{"compound": "Ta2WMoSe8", "space_group": "P-6m2", "system": "-0.8% [11-20] uniaxial strain", "method": "HSE06+D3(BJ)", "calculated band-gap energy [eV]": 0.00}
{"compound": "SrCaPd2In4Si2", "space_group": "C2", "method": "HSE06", "formation energy from the elements [eV per atom]": -0.50}
{"compound": "CuPS3", "space_group": "P-1", "method": "PET-MAD-S 1.6 (machine-learned potential)", "K0 [GPa]": 23}
{"compound": "CsCuZnSe2", "space_group": "Cmme", "method": "PBEsol", "atomic volume [Å³ per atom]": 26.4}
{"compound": "Ta3CoPd2Ge3", "space_group": "Amm2", "method": "MACE-MPA-0 (machine-learned potential)", "atomic volume [Å³ per atom]": 15.3}
{"compound": "Cd3Hg2S5", "space_group": "Imm2", "system": "-0.75% biaxial strain in the (001) plane", "method": "HSE06", "atomic volume [Å³ per atom]": 25.7}
{"compound": "ε-Ti2N", "space_group": "P42/mnm", "system": "+2.4% biaxial strain in the (100) plane", "experiment": "unstrained Ti2N (P42/mnm): a = 4.945, c = 3.034 Å (database), density = 4.91 g/cm³ (X-ray density)", "method": "r2SCAN", "unit-cell edge length c [Å]": 3.095, "ρ_calc [g/cm3]": 4.825, "average nearest-neighbour interatomic distance [Å]": 2.082, "distance from nitrogen to the closest atom in its first coordination shell [Å]": 2.082, "maximum distance from N to its first-shell neighbors [Å]": 2.098, "εzz (z normal to the (100) plane) [%]": -2.154}
{"compound": "A15 Mo3Si", "space_group": "Pm-3n", "method": "rMS-RPBEl", "reflectance at 589 nm [%]": 58.95, "index of refraction at 589 nm": 4.443, "k (589 nm)": 3.696, "index of refraction at 193 nm": 1.791, "k (193 nm)": 2.795}